Formula	Space group	Method	Result	measured
SnTe4Y2	C2/m	MACE-MPA-0 (machine-learned potential)	minimum optical phonon frequency ω_min at the Γ point (imaginary modes negative) 44.26 1/cm	-
CaTi2O4-type Al2MgO4	-	DFT-r2SCAN	minimum optical phonon frequency ω_min at the Γ point (imaginary modes negative) 117.4 1/cm; mean electronic dielectric constant ε_∞ 3.088; n_∞ (orientational average) 1.757	Al2MgO4 (Fd-3m): electronic permittivity 2.77 (300 K, infrared reflectance), refractive index 1.72 (mean index)